Computed values

PBE+U run on rock-salt TmTe (Fm-3m), 4f electrons in the valence finished: static ε_r = 14.7 [experimental value: static permittivity = 7.2]
revPBE run on Ca2AlTaO6 (P21/c) finished: static ε_r = 26.3 [experimental value: Ca(Al0.5Ta0.5)O3 (alloy, perovskite, P21/c): static permittivity = 20 (ceramic, microwave frequency)]
RPBE run on cubic NaClO3 finished: static ε_r = 6.6 [experimental value: static permittivity = 5.76 (301 K, unclamped, at 1 kHz)]
HSE06+D3 run on orthorhombic BaSi2O5 (Pnma, no. 62) finished: static ε_r = 7.5 [experimental value: static permittivity = 6.7 (polycrystal, 92% dense, Hakki-Coleman resonator)]
r2SCAN+D4 run on wolframite-type MgMoO4 (P2/c, no. 13) finished: static ε_r = 14.3 [experimental value: MgMoO4 (C2/m): static permittivity = 7.07 (ceramic, at microwave frequency)]
GGA-PBE run on rutile SnO2 (P42/mnm, no. 136) finished: static ε_r = 13.0 [experimental value: static permittivity = 9 (ceramic)]
PBE+D3 run on orthorhombic PbHfO3 (Pbam, no. 55) finished: static ε_r = 91.9 [experimental value: static permittivity = 390 (300 K, at 100 kHz)]
GGA-PBE run on CdCr2Se4 spinel finished: static ε_r = 15.3 [experimental value: static permittivity = 10.27 (spinel, 79 K)]
RPBE run on chalcopyrite CdGeP2 (I-42d, no. 122) finished: static ε_r = 15.8 [experimental value: static permittivity = 12.02 (chalcopyrite)]
r2SCAN0 run on scheelite-type CaMoO4 (I41/a, no. 88) finished: static ε_r = 10.3 [experimental value: static permittivity = 10.8 (ceramic, at microwave frequency)]
r²SCAN run on CsCl-type TlCl finished: static ε_r = 61.2 [experimental value: static permittivity = 31.9 (cubic, at 2 MHz)]
r2SCAN+rVV10 run on NaCl-type SrSe finished: static ε_r = 10.2 [experimental value: static permittivity = 8.5]
r2SCAN, with HSE06's ε∞ run on ilmenite-type NiTiO3 finished: static ε_r = 19.0 [experimental value: static permittivity = 17.8 (ceramic, microwave frequency (GHz))]
GGA-PBEsol run on brucite (Mg(OH)2) finished: static ε_r = 8.2 [experimental value: static permittivity = 8.9 (brucite)]
HSE06 run on monoclinic double perovskite Sr2YNbO6 finished: static ε_r = 31.9 [experimental value: static permittivity = 32 (ceramic, microwave frequency)]
LDA run on baghdadite (Ca3ZrSi2O9) finished: static ε_r = 12.4 [experimental value: static permittivity = 10.6 (ceramic, at microwave frequency)]